At the GGA-PBEsol level, Sc₂CrAg (space group P4/mmm) shows a volume of 18.1 Å³ per atom. At the WC level, zinc-blende tin carbide shows an energy relative to the P3m1 structure of 1.45 meV/atom. According to HSEsol, Co₂Ag₂CuRh (space group C2/m) has a theoretical band gap of 0.00 eV. According to GGA-PBEsol, Ga₂Al₅Sb₇ (space group R3m) has a hole mass (harmonic mean over directions) of 0.123 m_e. At the r2SCAN meta-GGA level, AcRuCoO6 (space group P312) shows a volume of 13.1 Å³ per atom. At the DD-r²SCANH level, VNO2F6 (space group Cmmm) (at 2 GPa) shows a theoretical band gap of 7.48 eV. At the HSE06+D3 level, As₂Se₃ (arsenic triselenide) (space group C2/m) (-2% uniaxial strain parallel to [010]) shows a volume of 24.0 Å³ per atom. As measured, unstrained As2Se3 (C2/m) has a volume of 23.13 Å³/atom (diffraction). At the vdW-DF-C09 level, PtNi4 (space group I4/mmm) shows a magnetic moment of 0.55 μB per atom. At the HSE06 hybrid DFT level, Cs₂GeCl₅Br (space group I4mm) (+3% strain along the [001] axis, no transverse cell relaxation) shows a theoretical smallest direct gap of 3.355 eV, an energy relative to the unstrained cell of 0.875 meV/atom and a uniaxial stress, positive in tension of 0.369 GPa. According to r2SCAN meta-GGA, BaLa₂SnO₆ (space group P4/mmm) has a reflectance at 589 nm of 2.936 %, a refractive index at 589 nm of 1.094, an extinction coefficient at 589 nm of 0.351, a refractive index at 193 nm of 2.082 and an extinction coefficient at 193 nm of 0.483. According to BLYP+D3(BJ), Se (selenium) (space group R-3m) (at a pressure of 4 GPa) has a volume of 23.8 Å³ per atom. Experimentally, Se (P21/c) at ambient pressure has a volume of 30.13 Å³/atom (diffraction). At the r2SCAN meta-GGA level, Ba₂Ag₂ZnO₂Se₂ (space group I4/mmm) shows a formation energy of -1.59 eV per atom.